| formula | space group | theory | cell volume per atom [Å³ per atom] | experimental value |
|---|---|---|---|---|
| Y3Ni7As4 | C2/m | r2SCAN | 15.1 | - |
| Ba3H2O5Sc2 | I4/mmm | r2SCAN | 16.3 | - |
| CuFe2Rh5 | I4/mmm | r2SCAN | 13.3 | - |
| GeIrSe | P21 | r2SCAN | 18.1 | - |
| C4H10N4Si | P21 | r2SCAN+rVV10 | 9.9 | volume 10.52 Å³/atom (133 K, diffraction) |
| B4O8Th | C2/c | r2SCAN | 8.7 | - |
| HfNbP2Si2 | P4mm | r2SCAN | 15.9 | - |
| Ga3Rh2Y | P6/mmm | r2SCAN | 16.9 | - |
| Cr2Se4Ti | C2/m | r2SCAN | 20.3 | - |
| GaH2PS4 | P1 | r2SCAN+rVV10 | 20.4 | - |
| Th2PCl2 | P-3m1 | r2SCAN+rVV10 | 26.9 | - |
| GeIn3Y2 | Pmm2 | r2SCAN | 24.7 | - |
| C22H40N4 | P-1 | r2SCAN+rVV10 | 7.7 | - |
| AlF4HRb2 | P4/mmm | r2SCAN | 17.7 | - |
| Hf2N4NiY | Cmcm | r2SCAN | 11.8 | - |
| CeCs4S8Y3 | R-3m | r2SCAN+rVV10 | 29.4 | - |
| O7ReY3 | C2221 | r2SCAN | 13.2 | - |
| CsSiHTeSe | Cm | r2SCAN+rVV10 | 30.4 | - |
| Br8Rb6Zn | R-3 | r2SCAN+rVV10 | 35.5 | - |
| Cl8KRb4Tl3 | R-3m | r2SCAN+rVV10 | 33.4 | - |
| NaSe4Ti | P21/c | r2SCAN | 24.9 | volume 23.86 Å³/atom (diffraction) |
| CoLa3Te | P63/m | r2SCAN+rVV10 | 28.6 | - |
| Al3CsF12Rb2 | R-3m | r2SCAN | 15.2 | - |
| EuO14P5 | P21/c | r2SCAN | 12.7 | - |